Computed values

Q: What does GGA-PBE give for tungsten molybdenum silicide (W3Mo2Si10) (No. 12) (+3% uniaxial strain along [010], other dimensions held)?
A: The calculated bandgap energy is 0.0 eV.

Q: What does GGA-PBE give for intermetallic Sr3Au2 (No. 148) (+1.12% shear strain between [0001] and [11-20])?
A: The calculated bandgap energy is 0.0 eV.

Task: estimate the r2SCAN+D3(BJ) result for BiTeCl (P63mc).
Answer: calculated bandgap energy 1.5 eV
In experiments on BiTeCl (P63mc), the band gap is 0.77 eV (an absorption edge that doping may raise slightly, at 5 K, by infrared transmission, on thin flakes).

Task: estimate the r²SCAN result for Si8C5Ge3 (Pm) (at 20 GPa).
Answer: calculated bandgap energy 0.0 eV